With PET-MAD-S 1.6 (machine-learned potential), we obtain for Pd4AuIn (C2/m) (at 3 GPa) (remark: without LO-TO splitting) a highest zone-center phonon of 199 cm⁻¹.
With HSE06+D3(BJ), we obtain for monoclinic SiAs (C2/m) (at 6 GPa) (remark: without LO-TO splitting) a highest zone-center phonon of 564 cm⁻¹.
Calculations on Y₂RuFeZn (Imm2) with DFT (PBEsol) (remark: without LO-TO splitting) yield a highest zone-center phonon of 221 cm⁻¹.
With DFT (PBEsol), we obtain for Pd₅Sn (C2/m) (-1.5% biaxial strain in the (010) plane) (remark: without LO-TO splitting) a highest zone-center phonon of 222 cm⁻¹.
With hybrid DFT (HSE06), we obtain for CaZr₂Ir₂ (I4/mmm) (-1.5% biaxial strain in the (001) plane) (remark: without LO-TO splitting) a highest zone-center phonon of 247 cm⁻¹.
With DFT (r2SCAN), we obtain for Mg₄TaNbN₆ (Cm) (+1.6% biaxial strain in the (100) plane) (remark: without LO-TO splitting) a highest zone-center phonon of 844 cm⁻¹.
With HSE12s+SOC, we obtain for WZn₂Ga (P4/mmm) (remark: without LO-TO splitting) a highest zone-center phonon of 228 cm⁻¹.
With r²SCAN+D3(BJ), we obtain for TiPtS₂Se₂ (P3m1) (remark: without LO-TO splitting) a highest zone-center phonon of 346 cm⁻¹.
With DFT (PBEsol), we obtain for Ni4Ag4Ge (I4/mmm) (remark: without LO-TO splitting) a highest zone-center phonon of 222 cm⁻¹.
Calculations on ordered Ge₀.₂₅Si₀.₇₅ (P-4m2) (-1.5% biaxial strain in the (001) plane) with DFT (PBEsol) (remark: without LO-TO splitting) yield a highest zone-center phonon of 495 cm⁻¹. When Ge0.25Si0.75 (diamond-type random alloy, Fd-3m) is measured, the highest zone-centre phonon is 502 cm⁻¹ (film, 300 K, Raman scattering).
With DFT (r2SCAN), we obtain for HT-TiPtGe (remark: without LO-TO splitting) a highest zone-center phonon of 304 cm⁻¹.
Calculations on LaPdGa₂Si (I4mm) with PET-MAD-S 1.6 (machine-learned potential) (remark: without LO-TO splitting) yield a highest zone-center phonon of 326 cm⁻¹.